Calculated properties

Compound  Space group  System  measured  Method  Remark  Result
AsSbSr  P3m1, no. 156  using the BaSbAs cell parameters  -  HSEsol  doubtful  mean Fermi speed 5.122 10⁵ m/s
CsK₃Se₄Zn₂  Cm, no. 8  -  -  EV93  -  electron band mass 0.29 m_0
CdHg₂Te₄Zn  Pm, no. 6  -  -  DFT (PBEsol)  -  Voigt–Reuss–Hill shear modulus 15.13 GPa; modulus of elasticity (Hill average) 40.60 GPa; maximum phonon frequency at Γ (simulation cell) 172.3 cm⁻¹; enthalpy of mixing ΔH_mix from the Pm end members Cd₃ZnTe₄ and Hg₃ZnTe₄ 1.990 meV/atom; νH 0.341; longitudinal acoustic velocity (polycrystalline average) 3.013 km/s
KRbLiVTe4  I-4  -  -  HSE06 hybrid DFT  -  electron band mass 1.43 m_0
InGaBSb3  Imm2  -  -  DFT (PBEsol)  -  cell volume per atom 26 A^3/atom
TiPtSi  P-62m  -  -  HISS  doubtful: it includes the strain energy of another functional's geometry  total-energy difference E − E_F4̄3m 47.64 meV/atom
TiNiPt3  Cm  -  -  r2SCAN meta-GGA  -  ΔHf -0.6 eV atom⁻¹
MoPt₂Ta  Pmmm, no. 47  -  -  DFT-LDA  doubtful: it includes the strain energy of another functional's geometry  ΔHf -0.5 eV atom⁻¹
Cd5Se3Te2  Imm2  +1.6% biaxial strain in the (010) plane  CdSe0.6Te0.4 (hexagonal, P63mc): band gap = 1.55 eV (film, optical absorption)  DD-r²SCANH+SOC  -  computed minimum direct band gap 1.387 eV
AlAs₃Ga₂  Cmc2₁, no. 36  -  -  r²SCAN+D3(BJ)  -  electron band mass 0.12 m_0
CsLiSnBr4Cl2  C2  -3% biaxial strain in the (001) plane, other dimensions held  -  HSE06 hybrid DFT  -  computed minimum direct band gap 3.496 eV; strain energy 6.305 meV/atom; mean in-plane normal stress in the tension-positive convention -0.996 GPa
MnZn₃Zr₂  R3̄m, no. 166  -  -  optB86b-vdW  -  DOS near EF (about ±0.4 eV) 0.780 states/eV per atom; largest local magnetic moment (spin contribution) 2.479 μ_B